TaRu4Al3 [Cmmm] by DFT (PBEsol) -> cell volume per atom 14 Å^3/atom
MgSnZnSe3 [P3m1] by DFT (PBEsol) -> cell volume per atom 22 Å^3/atom
Ag2GeTe3 [Cmc21] by DFT (PBEsol) -> cell volume per atom 30 Å^3/atom
Mn2CoNi [Cmmm] by DFT (PBEsol) -> cell volume per atom 10 Å^3/atom
Ti2MoN3 [Immm], external pressure of 12 GPa by DFT (PBEsol) -> cell volume per atom 9 Å^3/atom
Y2CuAgSe4 [Pm] by DFT (PBEsol) -> cell volume per atom 24 Å^3/atom
Ti2Co [I4/mmm], ε_[110] = +2.4%, uniaxial by DFT (r2SCAN) -> cell volume per atom 15 Å^3/atom; vs experiment: unstrained Ti2Co (Fd-3m): volume 12.70 Å³/atom (diffraction)
Ba2ZnSeO6 [Fm-3m] by DFT (PBEsol) -> cell volume per atom 13 Å^3/atom
GaAl3N3Sb [P3m1] by rev-vdW-DF2 -> cell volume per atom 15 Å^3/atom
NaAlS2 [R-3m] by PBEsol+U -> cell volume per atom 21 Å^3/atom
Hf2CS MAX phase [P63/mmc] by BEEF-vdW -> cell volume per atom 15 Å^3/atom
LaScP2 [R-3m] by PET-OMat-S (machine-learned potential) -> cell volume per atom 23 Å^3/atom
TiV2Fe [Immm] by r2SCAN+rVV10 -> cell volume per atom 13 Å^3/atom
CoTi2O4 [Fd-3m] by DFT (PBEsol) (remark: doubtful) -> cell volume per atom 11 Å^3/atom
Al5N3PAs [Imm2] by DFT (PBEsol) -> cell volume per atom 14 Å^3/atom
AgIn3 [Pmmn] by PET-OMAD-S (machine-learned potential) (remark: doubtful: it relaxed to a cell whose proportions differ from the given one's by over 8%) -> cell volume per atom 23 Å^3/atom
CuO [Cmce] by DFT (PBEsol) -> cell volume per atom 10 Å^3/atom; vs experiment: CuO (C2/c): volume 10.13 Å³/atom (diffraction)
Y4AsP2Sb [Cmmm] by DFT (PBEsol) -> cell volume per atom 24 Å^3/atom
Tl4MnSnF12 [R-3m], external pressure of 6 GPa by PET-OMat-S (machine-learned potential) -> cell volume per atom 16 Å^3/atom
La4NbZrO10 [Amm2] by MACE-MPA-0 (machine-learned potential) -> cell volume per atom 18 Å^3/atom
W by GFN1-xTB (tight binding) -> cell volume per atom 17 Å^3/atom; vs experiment: volume 15.85 Å³/atom (diffraction)
FeAu5 [C2/m] by EAM (force field) -> cell volume per atom 16 Å^3/atom
Ga2AlN2P [Imm2] by r2SCAN+D4 -> cell volume per atom 14 Å^3/atom
GeTiO4 [C2] by MACE-MPA-0 (machine-learned potential) -> cell volume per atom 21 Å^3/atom
WCrNi [Imma], (010)-plane biaxial strain: +2% by PET-MAD-S 1.6 (machine-learned potential) -> cell volume per atom 13 Å^3/atom
NiAs-type PtBi [P63/mmc] by AM05 -> cell volume per atom 23 Å^3/atom; vs experiment: volume 22.13 Å³/atom (diffraction)
chalcopyrite MgSiAs2 [I-42d] by DFT (r2SCAN) -> cell volume per atom 23 Å^3/atom
Sn2CuO3 [Pmmn] by rev-vdW-DF2 -> cell volume per atom 15 Å^3/atom
Ti2Mn3Au [P63/mmc] by DFT (PBEsol) -> cell volume per atom 13 Å^3/atom
CaF2-type FeSi2 by DFT (LDA) -> cell volume per atom 12 Å^3/atom; vs experiment: FeSi2 (P4/mmm): volume 12.88 Å³/atom (diffraction)
cubic ZrO2 [Fm-3m] by rigid-ion Morse (force field) -> cell volume per atom 11 Å^3/atom; vs experiment: volume 10.99 Å³/atom (diffraction)
Ba4Zr3TiO12 [P4/mmm] by PET-MAD-S 1.6 (machine-learned potential) -> cell volume per atom 14 Å^3/atom